{"formula": "Zr2C", "sg": "R-3m, #166", "case": "(11-20) surface plane, 8.3 Å film", "xc": "r²SCAN+rVV10", "specific surface energy [J/m2]": 2.78}
{"formula": "NaKPH", "sg": "P3m1, #156", "case": "(11-20) surface plane, 9.9 Å film", "xc": "LDA", "electron affinity [eV]": 2.50}
{"formula": "AuRa2O3", "case": "thin film exposing the (001) face, about 13 Å thick (on the ordered crystal's own axes), with Ca for the outermost Ra", "xc": "PBEsol", "mean NN distance [Å]": 2.227, "vertical distance between the top and bottom atoms [Å]": 10.65, "distance from a substituted site to the nearest host atom in the film [Å]": 2.401}
{"formula": "Au2Nb", "sg": "P6/mmm, #191", "case": "iron-for-gold substitution, 1 in 18", "xc": "r2SCAN", "D(E) averaged from about 0.4 eV below to about 0.4 eV above EF [states/eV per atom]": 0.417, "degree of spin polarisation around EF [%]": -25.27, "largest atomic spin magnetic moment [μ_B]": 2.988}
{"formula": "SnTl2SrCl6", "sg": "R3, #146", "xc": "HLE17", "theoretical largest eigenvalue gap in the neighborhood of the Fermi level [eV]": 4.426, "theoretical energy gap between occupied and unoccupied states [eV]": 4.426}
{"formula": "BiInTi4N2", "sg": "P-6m2, #187", "case": "oxygen-for-nitrogen substitution, 1 in 8", "xc": "r2SCAN", "D(E) averaged from about 0.4 eV below to about 0.4 eV above EF [states/eV per atom]": 0.605}
{"formula": "YMg5", "sg": "R32, #155", "case": "neutral magnesium vacancy (next to 9 Mg and 3 Y), 24-atom cell", "xc": "HSE06", "D(E) averaged from about 0.4 eV below to about 0.4 eV above EF [states/eV per atom]": 0.574}
{"formula": "FeCo2PtNi4", "sg": "Pmmm", "case": "Mn substituting for Fe, 1 in 4", "xc": "r2SCAN", "D(E) averaged from about 0.4 eV below to about 0.4 eV above EF [states/eV per atom]": 0.756, "degree of spin polarisation around EF [%]": -62.76, "net spin magnetic moment per cell [μ_B]": 40.52, "largest atomic spin magnetic moment [μ_B]": 3.467}
{"formula": "CoRhRuMo", "sg": "Pm, #6", "case": "neutral antisite cobalt on the molybdenum sublattice (site 1 of 2), 32-atom cell", "xc": "PBEsol", "D(E) averaged from about 0.4 eV below to about 0.4 eV above EF [states/eV per atom]": 0.932, "degree of spin polarisation around EF [%]": 1.57, "net spin magnetic moment per cell [μ_B]": 3.571, "largest atomic spin magnetic moment [μ_B]": 1.439}
{"formula": "Al2MoNi3B4", "sg": "Cm, #8", "xc": "PBEsol", "E_f [eV atom⁻¹]": -0.27}
{"formula": "Co6Ti5Sc", "sg": "Immm, #71", "case": "(001) surface plane, 18.9 Å film", "xc": "r²SCAN+rVV10", "remark": "doubtful: it includes the strain energy of another functional's geometry", "specific surface energy [J/m2]": 2.70}
{"formula": "InZnLa2", "sg": "P4/mmm, #123", "case": "neutral indium vacancy, 32-atom cell", "xc": "HSE06", "D(E) averaged from about 0.4 eV below to about 0.4 eV above EF [states/eV per atom]": 0.705}
{"formula": "SrSbO2Cl", "sg": "P21/m", "case": "(010) surface, 12.5 Å film", "xc": "MACE-MPA-0 (machine-learned potential)", "specific surface energy [J/m2]": 0.42}
{"formula": "AgLuFr2Br6", "sg": "I4/mmm, #139", "case": "sulfur-for-bromine substitution, 1 in 18", "xc": "r²SCAN+D4", "net spin magnetic moment per cell [μ_B]": 1, "largest atomic spin magnetic moment [μ_B]": 0.557}
{"formula": "AuPd14Nb", "sg": "P4/mmm, #123", "case": "neutral palladium vacancy (site 2 of 5), 32-atom cell, from the pure elements", "xc": "PBEsol", "formation enthalpy [eV]": 1.36}
{"formula": "Cr2InS4", "sg": "I41/amd", "xc": "PBEsol", "D(E) averaged from about 0.4 eV below to about 0.4 eV above EF [states/eV per atom]": 0.481, "degree of spin polarisation around EF [%]": -1.03, "largest atomic spin magnetic moment [μ_B]": 2.773}
{"formula": "FeSi2", "sg": "P4/mmm", "case": "Ru substituting for Si, 1 in 16", "xc": "HSE06", "remark": "doubtful: it includes the strain energy of another functional's geometry", "substitution energy E_sub [eV]": 0.99}
{"formula": "La4N2O3", "sg": "C2/m", "case": "(010) surface, 7.3 Å film", "xc": "HSE06", "theoretical minimum direct energy gap [eV]": 2.325}
{"formula": "AlB2", "sg": "P6/mmm", "case": "(11-20) surface, 7.5 Å film", "xc": "WC", "workfunction [eV]": 4.93}
{"formula": "Sn2Ir", "sg": "Fm-3m, #225", "case": "(311) surface plane, 7.7 Å film", "xc": "HSEsol", "remark": "doubtful: it includes the strain energy of another functional's geometry", "specific surface energy [J/m2]": 1.45}
{"formula": "CoAs2O6", "sg": "P-31m", "case": "(10-11) surface, 9.1 Å film", "xc": "r²SCAN+rVV10", "remark": "not the ground state", "ionisation energy [eV]": 6.80}
{"formula": "ScTeSe", "sg": "Cmcm, #63", "case": "(010) surface plane, 7.2 Å film", "xc": "r²SCAN+rVV10", "workfunction [eV]": 6.19}
{"formula": "V3Se4", "sg": "P6_3/m, #176", "case": "(0001) surface plane, 6.6 Å film", "xc": "r2SCAN", "workfunction [eV]": 4.85}
{"formula": "CuAsTe3", "sg": "Cmc21", "xc": "PBEsol", "remark": "without LO-TO splitting", "ω_max(Γ) [1/cm]": 193}
{"formula": "CdCN2", "sg": "R-3m, #166", "case": "(10-10) surface plane, 6.1 Å film", "xc": "HISS", "theoretical minimum direct energy gap [eV]": 2.068}
{"formula": "MoTa4", "case": "thin film exposing the (100) face, about 11 Å thick ({210} on the underlying cubic axes), with Ni for the outermost Ta", "xc": "HSE06", "D(E) averaged from about 0.2 eV below to about 0.2 eV above EF [states/eV per atom]": 0.725}
{"formula": "tetragonal TiPbO3", "xc": "HSE06", "cell length a [Å]": 3.808, "unit-cell edge length c [Å]": 4.680, "measured": "a = 3.904, c = 4.157 Å (295 K, experimental ambient value quoted from Joseph et al.)"}
{"formula": "Co16Ru4Zr3Hf", "sg": "P-43m, #215", "xc": "PBEsol", "atomic volume [Å^3/atom]": 12.4}
{"formula": "Pt2GeSi2", "sg": "P-1, #2", "case": "neutral silicon vacancy (4-fold site), 30-atom cell", "xc": "HSE06", "D(E) averaged from about 0.4 eV below to about 0.4 eV above EF [states/eV per atom]": 0.263}
{"formula": "ScIBr", "sg": "P2_1/m, #11", "xc": "vdW-DF-C09", "D(E) averaged from about 0.4 eV below to about 0.4 eV above EF [states/eV per atom]": 0.694}
{"formula": "Ir3Ge", "sg": "I4/mcm, #140", "case": "neutral iridium vacancy (13-fold site), 32-atom cell, Ir-rich", "xc": "r²SCAN+D3(BJ)-ATM", "formation enthalpy [eV]": 1.44}
{"formula": "Au3LaSr", "sg": "Cmcm, #63", "case": "(110) surface plane, 7.9 Å film", "xc": "r2SCAN", "specific surface energy [J/m2]": 0.88}